BiHg2BeF7 in P-1 was studied in HSE, where its calculated E_gap equals 3.96 eV.
Within r2SCAN+rVV10, the lanthanum mercury iodide LaHg2I3 in No. 63 is found to have a calculated E_gap of 0.19 eV.
the strontium lead sulfide SrPbS2 in No. 166 was studied in DD-r2SCANH with spin-orbit coupling, where its calculated E_gap equals 2.42 eV.
Mg2AsN3 in No. 36 was studied in HSE, where its calculated E_gap equals 4.16 eV.
Within HSE, the mercury indium chloride HgInCl4 in No. 2 is found to have a calculated E_gap of 3.77 eV.
Within HSE, the lead gallium bromide PbGaBr3 in No. 161 is found to have a calculated E_gap of 3.00 eV.
Within GGA-PBEsol, Ti2B3 in Cmcm is found to have a calculated E_gap of 0.00 eV.
Within HSE, the sodium dysprosium titanium oxide NaDyTi2O6 in No. 11 (remark: 4f levels left out) is found to have a calculated E_gap of 3.87 eV.
RhHgCd intermetallic in No. 139 was studied in r²SCAN, where its calculated E_gap equals 0.00 eV.
Within r2SCAN+rVV10, BeC2N3Te in No. 12 is found to have a calculated E_gap of 0.00 eV.
AlOI in Pca21 was studied in HSE, where its calculated E_gap equals 2.80 eV.
Within GW (G0W0 from r2SCAN), half-Heusler ZrIrSb (start: r²SCAN) is found to have a calculated E_gap of 1.92 eV. In the lab, it shows an optical gap of 1.9 eV (diffuse reflectance).
Na2HgI4 in I-42m was studied in r2SCAN+rVV10, where its calculated E_gap equals 2.25 eV.
the barium thorium nitride BaThN2 in No. 194 was studied in HSE, where its calculated E_gap equals 1.24 eV.
Within GW (G0W0 from r2SCAN), NbOBrCl in No. 5 (start: r²SCAN) is found to have a calculated E_gap of 2.18 eV.
Within r2SCAN+rVV10, the calcium nickel phosphide CaNi2P2 in No. 139 is found to have a calculated E_gap of 0.00 eV.